Computed values

Task: estimate the PET-MAD-S 1.6 (machine-learned potential) result for Ge2BiSb3Se8 in C222, no. 21.
Answer: volume 26.6 Å³/atom

Task: estimate the DFT (LDA) result for PbCdSn2S4 in C2/m, no. 12 (-0.75% biaxial strain in the (100) plane).
Answer: volume 22.5 Å³/atom

Q: What does DFT-r2SCAN give for cubic lead hafnium oxide (remark: doubtful)?
A: The volume is 14.0 Å³/atom.
Experimentally, PbHfO3 (Pbam) has a volume of 14.12 Å³/atom (diffraction).

Task: estimate the DFT-PBEsol result for SnGe2Te3 in Cm, no. 8.
Answer: volume 27.7 Å³/atom

Task: estimate the PBE+D3(BJ) result for ordered AlTe0.5Se0.5 in R3m, no. 160.
Answer: volume 27.4 Å³/atom

Q: What does rev-vdW-DF2 give for ordered HfS0.6Se1.4 in Cm, no. 8?
A: The volume is 23.9 Å³/atom.

Q: What does DFT-PBEsol give for Pt4GeSi3 in Pm?
A: The volume is 15.2 Å³/atom.

Q: What does DFT-PBE give for Mg3CTe in Pm-3m, no. 221?
A: The volume is 18.2 Å³/atom.